First-principles data

formula, space group, system, experiment, method, magnetization M [Bohr magnetons per atom]
CrAg5O4, Pmn2_1, -, -, PBE+U, 0.0
MgMnBr4, -, sheet, -, r²SCAN, 0.8
NiCoFe, P3m1, +1.5% axial strain in the [0001] direction, "unstrained Fe0.333Co0.333Ni0.333 (alloy, Fm-3m): saturation moment per atom 1.702 μB (5 K, SQUID magnetometry)", GGA-PBE, 1.6
Ti3WO8, C2/m, -1% (001) biaxial strain, -, LDA, 0.0
MnFePdNi5, P4/mmm, "+1.6% biaxial strain in the (100) plane, other dimensions held", -, GGA-PBEsol, 1.2
ordered Co2Si0.75Ge0.25, Pm, FM, -, GGA-PBE, 0.2
Cr4CoMn7O16, C222, -, -, PBE+U, 0.1
Pd2CoFe, Fm-3m, -, -, BLYP, 1.4
FeCdBr4, -, 2D slab, -, GGA-PBE, 0.7
Cu3Ni4Co3, P3m1, -3% (0001) biaxial strain, -, r²SCAN, 0.8
Co6WTa, P4/mmm, lattice fixed to that of TaWRu6, -, TPSS, 0.3
V2TiHfO8, P2, -, -, PW91, 0.2
BaEu3O4, Pm-3m, -, -, PBEsol+U, 2.6
TaNbRu5Co, Pmm2, -, -, GGA-PBE, 0.0
NiAlCo2, Pmmm, -, -, LDA, 0.7
barium cuprate, Pmma, -, -, r²SCAN, 0.2
TiAgS2, R3m, lattice fixed to that of AgZrS2, -, GGA-PBEsol, 0.1
beta-manganese(IV) oxide, -, "under uniaxial strain of +2.25% in the [110] direction, other dimensions fixed", -, GGA-PBEsol, 0.0
TiMoSe4, -, "2D slab, lattice fixed to that of HfTiSe4", -, GGA-PBEsol, 0.1
AlInCo4Fe2, R-3m, +3.6% (0001) biaxial strain, -, GGA-PBEsol, 1.3
NiCuGe2O6, C2/c, -, -, PBE+U, 0.0
Hf2MoC3, P6_3mc, -, -, GGA-PBEsol, 0.0
MnFe4B2P, I4/mcm, -3% biaxial strain in the (100) plane, "unstrained MnFe4B2P (alloy, tetragonal Cr5B3 type, I4/mcm): saturation moment per atom 0.9387 μB (5 K, SQUID magnetometry)", GGA-PBEsol, 0.9
HgCoV3O10, C2/m, -, -, PBE+U, 0.3